Calculated properties

Q: What does r2SCAN meta-GGA give for MnNi2Pt6 (C2/m)?
A: The number of electrons in occupied 3d states per Mn atom is 5.5, the occupied Mn 3d band center relative to the Fermi level is -2.90 eV, the number of electrons in occupied 3d states per Ni atom is 8.7, the occupied Ni 3d band center relative to the Fermi level is -2.15 eV, the number of electrons in occupied 5d states per Pt atom is 9.0 and the occupied Pt 5d band center relative to the Fermi level is -3.53 eV.

Task: estimate the r2SCAN meta-GGA result for Ta3VFe2 (P4/mmm).
Answer: cell volume per atom 14.8 A^3/atom

Task: estimate the r2SCAN meta-GGA result for scheelite-type erbium orthovanadate.
Answer: cell volume per atom 11.5 A^3/atom
When ErVO4 (I41/amd) is measured, the volume is 13.17 Å³/atom (diffraction).

Task: estimate the r²SCAN+U result for Sr2MnNbO6 (Pnma).
Answer: maximum sphere-projected spin moment 3.29 Bohr magnetons and altermagnetic stabilisation energy, min E_other − min EAM -16 meV per magnetic atom

Task: estimate the r2SCAN meta-GGA result for TaCoAl2 (P4/mmm).
Answer: resistivity–mean free path product along the worst axis 28.6 ×10⁻¹⁶ Ω m²

Task: estimate the r²SCAN+U result for Ge3MoF9 (Cc).
Answer: TC 0.50 K, mean-field critical temperature 0.71 K, paramagnetic Curie–Weiss temperature 0.71 K, energy width of the spin-wave spectrum 0.24 meV, Dsw 0.73 meV Å² and exchange constant A 0.00 pJ/m

Task: estimate the r2SCAN meta-GGA result for MoRu4Al3 (P4/mmm).
Answer: Ru–Al nearest-neighbor distance 2.60 Å and Mo–Ru nearest-neighbor distance 2.61 Å

Q: What does r2SCAN meta-GGA give for YAu4Al8Si (I4/mmm)?
A: The formation enthalpy is -0.56 eV atom⁻¹.

Q: What does r2SCAN meta-GGA give for Mn2Fe3Zn (P4/mmm) (remark: metallic, and in good metals electrons carry most of the heat)?
A: The Pugh ratio (K/G) is 2.06, the longitudinal wave speed cL is 5.19 km/s, the transverse wave speed cT is 2.82 km/s, the average acoustic velocity is 3.14 km/s, the Debye temperature θD is 400 K and the κph,min is 1.1 W/mK.

Task: estimate the r²SCAN+rVV10 result for AsTeSe4 (C2/m).
Answer: ε2^inter(0.5 eV) 3.9, ε2^inter(0.75 eV) 1.9, ε2^inter(1 eV) 6.1, ε2^inter(1.25 eV) 4.8, ε2^inter(1.5 eV) 2.8 and ε2^inter(2 eV) 11

Q: What does r2SCAN meta-GGA give for FeRhS4 (P2_1/c)?
A: The ωp is 2.59 eV, the Fermi velocity vF (rms) is 2.86 ×10⁵ m/s, the product of resistivity and mean free path is 22.0 ×10⁻¹⁶ Ω m², the lowest Drude plasma frequency is 2.43 eV, the maximum plasma frequency is 2.72 eV and the ρλ product along the best axis is 20.6 ×10⁻¹⁶ Ω m².

Task: estimate the r²SCAN+rVV10 result for C16H20ClNO2 (P-1).
Answer: cell volume per atom 8.5 A^3/atom

Q: What does r²SCAN+rVV10 give for SrScBi (I4/mmm)?
A: The resistivity–mean free path product along the worst axis is 107 ×10⁻¹⁶ Ω m² and the spin polarisation of the current is 46 %.

Q: What does r2SCAN meta-GGA give for Fe6Zn2B (Fm-3m)?
A: The reflectivity at 450 nm is 47 %, the reflectivity at 550 nm is 59 %, the reflectivity at 633 nm is 61 % and the reflectivity at 650 nm is 62 %.

Q: What does r²SCAN+rVV10 give for La10Bi3Te3 (P-62m)?
A: The formation enthalpy is -1.18 eV atom⁻¹.

Q: What does r2SCAN meta-GGA give for CuSe (copper(II) selenide) (P6_3mc)?
A: The cell volume per atom is 20.1 A^3/atom.
Experimentally, CuSe (P63/mmc) has a volume of 19.31 Å³/atom (diffraction).

Q: What does r2SCAN meta-GGA give for MgNiIr2 (Cm)?
A: The 400–700 nm absorption cross section per volume of a sphere in water in the small-particle limit is 13 μm²/μm³ and the 700–1350 nm absorption cross section per volume of a sphere in water in the small-particle limit is 3.7 μm²/μm³.

Q: What does r2SCAN meta-GGA give for Hf3V2Al6 (Pmmn)?
A: The cell volume per atom is 17.2 A^3/atom.

Task: estimate the r2SCAN meta-GGA result for Ca2Pt6BP (Pmmn).
Answer: B quadrupolar coupling constant CQ (absolute value) 0.491 MHz, frequency of the uppermost B NQR line 0.252 MHz, P-site Vzz 3.40 ×10²¹ V/m² and quadrupole asymmetry parameter for phosphorus 0.05

Q: What does r²SCAN+rVV10 give for K2Pb3(CO3)3F2 (P63/mmc)?
A: The in-plane (ab) hole effective mass is 1.1 m_e and the mh* (∥ c) is 5.0 m_e.

Task: estimate the r2SCAN meta-GGA result for SrYAl6 (Pmm2).
Answer: formation enthalpy -0.28 eV atom⁻¹

Task: estimate the r2SCAN meta-GGA result for Zn3(AsO4)2 (zinc arsenate) (C2/c).
Answer: bulk elastic modulus 24 GPa

Task: estimate the HSE06 hybrid DFT result for TlSnIF2 (P2_1/m).
Answer: calculated electronic band gap 3.06 eV

Q: What does r2SCAN meta-GGA give for Au7Al2Sn2 (P-1)?
A: The resistivity–mean free path product along the worst axis is 17.5 ×10⁻¹⁶ Ω m².

Q: What does r²SCAN shifted to the HSE06 gap give for LaGd3V4O16 (C222)?
A: The na(589 nm) is 2.20, the refractive index along the b axis at 589 nm is 2.03 and the refractive index for 589 nm light polarised parallel to the c-axis is 2.03.

Q: What does r2SCAN meta-GGA give for Ag5BiS4 (Pmmn)?
A: The band gap pressure coefficient is -54.4 meV/GPa, the calculated bandgap volume deformation potential αV is 1.75 eV and the K is 32.1 GPa.

Task: estimate the r²SCAN+rVV10 result for YCo (R-3m).
Answer: average QTAIM atomic volume of Y 24.6 Å3 and average QTAIM atomic volume of Co 20.5 Å3

Q: What does r2SCAN meta-GGA give for Ca2Pd4AgSn3 (P-4m2)?
A: The number of electrons in occupied 4d states per Pd atom is 9.4, the occupied Pd 4d band center relative to the Fermi level is -3.20 eV, the number of electrons in occupied 4d states per Ag atom is 9.8, the occupied Ag 4d band center relative to the Fermi level is -4.83 eV, the number of electrons in occupied 5s states per Sn atom is 1.5 and the occupied Sn 5s band center relative to the Fermi level is -7.66 eV.

Task: estimate the r2SCAN meta-GGA result for Na3VOS3 (Cmc2_1).
Answer: band gap pressure coefficient 2.3 meV/GPa, calculated bandgap volume deformation potential αV -0.07 eV, calculated direct band gap deformation potential ∂Eg,dir/∂ln V -0.09 eV and K 30.1 GPa

Task: estimate the r²SCAN+U result for Bi2ZnMnO6 (P4mm).
Answer: E above hull 98 meV atom⁻¹, ρ 8.22 g/cm^3 and ΔEf with SOC -1.413 eV atom⁻¹

Task: estimate the r2SCAN meta-GGA result for tetragonal PdO (P42/mmc).
Answer: average partial charge on palladium by Bader partitioning 0.90 e and average partial charge on oxygen by Bader partitioning -0.90 e

Task: estimate the r²SCAN shifted to the HSE06 gap result for PbSbO2At (Cmcm).
Answer: calculated E_onset − Eg 0.59 eV, lowest photon energy with direct absorption coefficient α_dir ≥ 10 μm⁻¹ 3.35 eV, coefficient of direct absorption for 589 nm light 0.00 per μm and ideal solar cell efficiency for a 0.5 μm thick absorber with direct absorption only 6.5 %